Computed values

monoclinic Ba₂GeS₄ (No. 11) by r2SCAN+rVV10 -> atomic volume 27 A^3/atom; vs experiment: Ba2GeS4 (Pnma): volume = 26.92 Å³/atom (diffraction)